compound; symmetry; functional; result; experiment
orthorhombic germanium selenide; -; r2SCAN+rVV10; calculated E_gap 1.03 eV; band gap = 1.13 eV (single crystal, room-temperature absorption)
Na₃SnSb₃; P2₁/c; r2SCAN+rVV10; net magnetization 0.00 μB per atom; -